Calculated properties

MoSn₂O₆ (space group P4₂/mnm), (001) slab, 9.7-Å-thick slab / HSE06 (remark: doubtful: this k-mesh is coarse for a metal) / E_vac − E_VBM 6.58 eV
potassium tetrahydridoborate (KBH₄) (space group P4₂/nmc), (001) slab, 6.5-Å-thick slab / PBEsol / E_vac − E_VBM 6.60 eV
B₄P₂AsSb (space group R3m), (112̄0) slab, 6.7-Å-thick slab / HSE06 / E_vac − E_VBM 5.59 eV
MnPbTeO6 (space group P312), (11-20) surface, 5.1 Å film / r2SCAN+rVV10 (remark: not the ground state) / E_vac − E_VBM 6.66 eV
Na₃CoO₂ (space group P4₂/mnm), (100) slab, 13.9-Å-thick slab / PBEsol / E_vac − E_VBM 2.29 eV
CsSnBi (space group P6₃mc), (101̄0) slab, 4.0-Å-thick slab / HSE06 / E_vac − E_VBM 4.08 eV
SrMg₂I₆ (space group C2/m), two-dimensional (2D) nanosheet, 1L / rev-vdW-DF2 / E_vac − E_VBM 6.62 eV
monoclinic caesium tin chloride (space group P2₁/c), (001) slab, 7.7-Å-thick slab / r2SCAN / E_vac − E_VBM 5.92 eV [measured: CsSnCl3 (Pm-3m): ionisation energy = 6.44 eV (film, UPS aligned with DFT DOS)]
AlGeTe₃ (space group P3̄1m), two-dimensional (2D) nanosheet, 2-layer-thick film / HSE06+D3 / E_vac − E_VBM 5.68 eV
Ba2HfS2Se2 (space group I4/mmm), (100) surface, 12.3 Å film / PBEsol / E_vac − E_VBM 4.44 eV
In₅Ga₃Te₂Se₆ (space group Cm), two-dimensional (2D) nanosheet, 1L / HSE06+D3 / E_vac − E_VBM 6.18 eV
Pt2SSe3, sheet / HSEsol (remark: doubtful) / E_vac − E_VBM 6.45 eV
strontium fluorotitanate (SrTiF₆) (space group R3̄m), (112̄0) slab, 10.7-Å-thick slab / r2SCAN / E_vac − E_VBM 9.73 eV
InGa₃Se₃S, neutral missing selenium atom (VSe) (next to 1 Ga and 2 In) in a sheet, 32-site supercell / rVV10 (remark: doubtful) / E_vac − E_VBM 5.56 eV
CaAuSb (space group P6₃mc), (101̄0) slab, 8.1-Å-thick slab / SG4 / E_vac − E_VBM 4.08 eV
K₂CaBr₄, (100) surface slab, ~12 Å thick, indexed on the ordered crystal's axes, outermost Br replaced by Cl / rev-vdW-DF2 / E_vac − E_VBM 6.11 eV